First-principles data

Compound; Symmetry; Case; Functional; Volume [Å³ per atom]; experiment
PtAg3 intermetallic; Pm-3m, #221; +3% uniaxial strain along [111]; DFT-PBEsol; 16.3; -
magnesium oxide MgO; P4_2/mnm, #136; -1% uniaxial strain along [110]; DFT-PBEsol; 12.3; unstrained MgO (Fm-3m): volume = 9.33 Å³/atom (diffraction)